Calculated properties

graphite (C) (space group P63/mmc), sheet, 3 layers by PBEsol (remark: doubtful) → E_vac − EF 4.4 eV [experiment: C (graphene, P63/mmc): work function 4.5 eV (monolayer, UPS)]
HfZrSe4 (space group R-3m), (11-20) surface, 9.9 Å film by PBEsol → E_vac − EF 4.9 eV
Mg₄OF₆ (space group P4₂/nmc) by BLYP (remark: doubtful: it includes the strain energy of another functional's geometry) → formation enthalpy -3.4 eV/atom
Hf₂CN(110) surface (space group P4/mmm), 9.2 Å thin film by r2SCAN (remark: doubtful: it includes the strain energy of another functional's geometry) → specific surface energy 1.7 J m⁻²
TaNbP2 (space group Pc), (010) surface, 14.1 Å film by PBE → E_vac − E_VBM 4.1 eV
YNbO₄ (space group Imm2) by r2SCAN → atomic volume 22 Å3/atom [experiment: YNbO4 (C2/c): volume 12.36 Å³/atom (diffraction)]
CsCl-type LiAg(110) surface, 4.4 Å thin film by PBEsol → specific surface energy 0.7 J m⁻²
InAl₄P₃As₂ (space group Cm), neutral Al self-interstitial, periodic cell with 30 atoms by r2SCAN → maximum host-atom displacement 0.580 Å
Ba₃HfPb₂O₉ (space group P4/mmm), neutral Hf-on-Ba antisite defect (site 2 of 2), 30-atom host supercell, chemical potentials taken from the elemental phases by PBE → defect formation enthalpy ΔHf 3.9 eV
TaAl(112̄0) surface (space group R3̄m), 5.8 Å thin film by PBE → E_vac − EF 3.8 eV
hexagonal LaCl3 (space group P63/m), (0001) surface, 10.8 Å film by HSE06 → E_vac − E_VBM 7.8 eV
NiPd₂Sb₄ (space group Cm) by WC → formation enthalpy -0.2 eV/atom
Na₂CuF₄(010) surface (space group P2₁/c), 13.8 Å thin film by revPBE → conduction band minimum below the vacuum level 4.0 eV
TaNbTc₂, thin (110)-oriented layer, thickness ≈ 9 Å by r2SCAN → DOS near EF (about ±0.2 eV) 0.716 states/eV per atom
NaCl-type ScS(110) surface, 3.6 Å thin film by r2SCAN → E_vac − EF 3.0 eV
TiSiN₂O (space group Cm) by PBEsol → atomic volume 13 Å3/atom